{"compound": "RbAgO2", "space_group": "C2/c", "system": "P substituting for O, 1 in 16", "method": "B3LYP", "computed widest gap near the Fermi level [eV]": 2.416, "computed gap between filled and empty levels [eV]": 2.416, "net spin moment of the cell [μB]": 1, "largest spin moment on one atom [μB]": 0.488}
{"compound": "MnSn2O2Cl2", "system": "Te_Cl center in a sheet, 1 out of 10", "method": "HSE12", "remark": "not the ground state; doubtful: the step to a band edge, which was taken from another method's bands, may not hold here", "computed widest gap near the Fermi level [eV]": 2.324}
{"compound": "Pb3Sn3SeTe5", "space_group": "P2/m", "method": "DFT-LDA", "computed widest gap near the Fermi level [eV]": 0.222, "computed gap between filled and empty levels [eV]": 0.222}
{"compound": "high-pressure Ama2 LiBH4", "method": "HSE06 hybrid DFT", "computed widest gap near the Fermi level [eV]": 6.850, "computed gap between filled and empty levels [eV]": 6.850}
{"compound": "SrLaAgSTe2", "space_group": "Cmcm, no. 63", "system": "Sb_Te center, 1 out of 12", "method": "HSE06 hybrid DFT", "remark": "doubtful", "computed widest gap near the Fermi level [eV]": 0.769, "net spin moment of the cell [μB]": 1, "largest spin moment on one atom [μB]": 0.359}
{"compound": "2H epsilon-GaSe", "method": "HSE06+D3(BJ)", "computed widest gap near the Fermi level [eV]": 1.879, "computed gap between filled and empty levels [eV]": 1.879, "measured": "band gap 1.96 eV (2H epsilon layered hexagonal, 300 K, photoconductivity spectroscopy)"}
{"compound": "Cd8S5Te3", "space_group": "Cm", "system": "neutral Te vacancy (site 3 of 3), 32-atom cell", "method": "OFR2", "computed widest gap near the Fermi level [eV]": 0.564, "computed gap between filled and empty levels [eV]": 0.564}
{"compound": "Sr3VN3", "space_group": "Cmcm, no. 63", "system": "Va_Sr^{×} center (site 2 of 2), supercell size: 28 atoms", "method": "DD-RSH-CAM", "remark": "doubtful", "computed widest gap near the Fermi level [eV]": 0.868}
{"compound": "Al2WO6", "space_group": "P42/mnm", "system": "Ta substituting for W, 1 in 4", "method": "WC", "computed widest gap near the Fermi level [eV]": 1.657, "computed gap between filled and empty levels [eV]": 0.000}
{"compound": "SiC2N4", "space_group": "Pn-3m, no. 224", "system": "Be_C center, 1 out of 16", "method": "HSE06 hybrid DFT", "computed widest gap near the Fermi level [eV]": 3.986, "computed gap between filled and empty levels [eV]": 1.200, "net spin moment of the cell [μB]": 2, "largest spin moment on one atom [μB]": 0.586}
{"compound": "NaRhS2", "space_group": "R-3m, no. 166", "method": "GLLB-SC", "computed widest gap near the Fermi level [eV]": 1.837, "computed gap between filled and empty levels [eV]": 1.837}
{"compound": "LiP", "space_group": "P21/c, no. 14", "system": "Ca_Li center (9-fold site), 1 out of 32", "method": "r2SCAN meta-GGA", "computed widest gap near the Fermi level [eV]": 1.005, "computed gap between filled and empty levels [eV]": 0.000}
{"compound": "Fr2KFeF6", "space_group": "Fm-3m", "method": "HSE06 hybrid DFT", "computed widest gap near the Fermi level [eV]": 5.197, "computed gap between filled and empty levels [eV]": 5.197, "largest spin moment on one atom [μB]": 4.346}
{"compound": "Cd8S7Se", "space_group": "Pmm2, no. 25", "system": "Cu_Cd center (site 2 of 6), 1 out of 16", "method": "HLE16", "computed widest gap near the Fermi level [eV]": 2.226, "computed gap between filled and empty levels [eV]": 0.000}
{"compound": "Cs2LiBi", "space_group": "Cmcm, no. 63", "system": "As_Bi center, 1 out of 8", "method": "HSE06 hybrid DFT", "computed widest gap near the Fermi level [eV]": 1.072, "computed gap between filled and empty levels [eV]": 1.072}
{"compound": "Sr2ZrTiO6", "space_group": "I4/m, no. 87", "method": "HSEsol", "computed widest gap near the Fermi level [eV]": 4.058, "computed gap between filled and empty levels [eV]": 4.058}
{"compound": "HgP2", "space_group": "Pna21, no. 33", "method": "HISS", "computed widest gap near the Fermi level [eV]": 2.267, "computed gap between filled and empty levels [eV]": 2.267}
{"compound": "In5P4Sb", "space_group": "Cm, no. 8", "system": "Sb_In^{×} center (site 4 of 5), supercell size: 30 atoms", "method": "PBE0+SOC", "computed widest gap near the Fermi level [eV]": 1.043, "computed gap between filled and empty levels [eV]": 1.043}
{"compound": "Tl4ZrS4", "space_group": "C2/m, no. 12", "system": "Ca_Tl center (4-fold site), 1 out of 12", "method": "HSE06 hybrid DFT", "remark": "doubtful: the k-mesh, or the interpolation on it, may be too coarse", "computed widest gap near the Fermi level [eV]": 1.641, "computed gap between filled and empty levels [eV]": 0.000, "net spin moment of the cell [μB]": 1, "largest spin moment on one atom [μB]": 0.116}
{"compound": "GeBi4Te7", "space_group": "P-3m1, no. 164", "method": "DD-RSH-CAM", "computed widest gap near the Fermi level [eV]": 0.732, "computed gap between filled and empty levels [eV]": 0.732, "measured": "band gap 0.21 eV (electrical resistivity)"}
{"compound": "Rb2LiAlH6", "space_group": "P-3m1", "method": "DFT (PBEsol)", "computed widest gap near the Fermi level [eV]": 2.371, "computed gap between filled and empty levels [eV]": 2.371}
{"compound": "Pb4S3Te", "space_group": "Amm2, no. 38", "system": "Br_Te center, 1 out of 4", "method": "HSE06 hybrid DFT", "computed widest gap near the Fermi level [eV]": 0.552, "computed gap between filled and empty levels [eV]": 0.000}
{"compound": "NiWO4", "space_group": "P2/c", "system": "As substituting for W, 12.5% As", "method": "HSE06 hybrid DFT", "remark": "not the ground state", "computed widest gap near the Fermi level [eV]": 2.639, "computed gap between filled and empty levels [eV]": 0.377, "net spin moment of the cell [μB]": 15, "largest spin moment on one atom [μB]": 1.739, "measured": "undoped NiWO4 (wolframite, P2/c): band gap 2.97 eV"}
{"compound": "CsCr5S8", "space_group": "C2/m, no. 12", "system": "Cl_S center (site 1 of 4), 1 out of 16", "method": "PBEsol0", "remark": "not the ground state", "computed widest gap near the Fermi level [eV]": 1.034, "computed gap between filled and empty levels [eV]": 0.657, "net spin moment of the cell [μB]": 31, "largest spin moment on one atom [μB]": 3.340}
{"compound": "AgZn2GaO4", "space_group": "I-42m, no. 121", "system": "Ga_Ag^{×} center, supercell size: 32 atoms", "method": "HSE06 hybrid DFT", "computed widest gap near the Fermi level [eV]": 0.788, "computed gap between filled and empty levels [eV]": 0.000}
{"compound": "MgMoF5", "space_group": "C2/c, no. 15", "system": "Va_Mg^{×} center, supercell size: 28 atoms", "method": "RS-DDH", "remark": "not the ground state; doubtful", "computed widest gap near the Fermi level [eV]": 2.188, "computed gap between filled and empty levels [eV]": 1.674}
{"compound": "InAl3As3Sb", "space_group": "P3m1, no. 156", "system": "As_In^{×} center, supercell size: 32 atoms", "method": "evGW0@PBEsol", "computed widest gap near the Fermi level [eV]": 0.723, "computed gap between filled and empty levels [eV]": 0.723}
{"compound": "beta-FeSi2", "method": "r2SCAN0", "computed widest gap near the Fermi level [eV]": 2.572, "computed gap between filled and empty levels [eV]": 2.572, "measured": "band gap 0.85 eV (orthorhombic β, 298 K, direct)"}
{"compound": "LiSbS2", "space_group": "R-3, no. 148", "method": "vdW-DF3-opt1", "computed widest gap near the Fermi level [eV]": 1.285, "computed gap between filled and empty levels [eV]": 1.285}
{"compound": "AlSiP3", "space_group": "Pnma, no. 62", "system": "As_P center (2-fold site), 1 out of 24", "method": "CAM-B3LYP", "computed widest gap near the Fermi level [eV]": 3.363, "computed gap between filled and empty levels [eV]": 3.363}
{"compound": "SiN2", "space_group": "Pa-3", "system": "Ni substituting for N, 1 in 32", "method": "N12", "computed widest gap near the Fermi level [eV]": 1.445, "computed gap between filled and empty levels [eV]": 0.387}
{"compound": "6H-perovskite Ba3LaRu2O9", "system": "Re_Ru center, 1 out of 4", "method": "r2SCANh", "computed widest gap near the Fermi level [eV]": 0.656, "computed gap between filled and empty levels [eV]": 0.000, "net spin moment of the cell [μB]": 5, "largest spin moment on one atom [μB]": 1.399}